First-principles data

crystal & symmetry & system & method & theoretical band gap [eV] & expt. \\
\hline
MgGa2S3Te & P1 & - & HSE06 & 3.12 & - \\
YGaAl3N5 & Imm2 & on the lattice of InGaAl3N5 & TASK & 3.22 & - \\
tetragonal ordered InAs$_{0.5}$Sb$_{0.5}$ & I-42d & - & r2SCAN & 0.00 & InAs0.5Sb0.5 (alloy, zinc blende, F-43m): band gap = 0.11 eV (film, 5 K, magneto-infrared transmission) \\
monoclinic Zn$_{2}$GaAl$_{2}$ & P2/m & - & r2SCAN+rVV10 & 0.00 & - \\
W3Mo & Ama2 & - & HSE06 & 0.00 & - \\
tetragonal Hf$_{8}$Co$_{2}$MgAg & I4/mmm & - & PBEsol+DMFT & 0.00 & - \\
Lu2BrClI4 & Pm & - & DD-RSH-CAM+SOC & 4.05 & - \\
orthorhombic ZnSiO$_{3}$ & Amm2 & - & CAM-B3LYP & 8.06 & - \\
monoclinic LiSn$_{2}$I$_{5}$ & C2 & - & GW (G0W0 from r2SCAN) & 1.84 & - \\
CuCoS2 & P21/m & - & B1WC & 1.21 & - \\
orthorhombic MgGeZn$_{2}$O$_{4}$ & Pmm2 & on the lattice of MgSnZn2O4 & B1WC & 2.57 & - \\
ZrTiMoPd & F-43m & - & PBEsol & 0.00 & - \\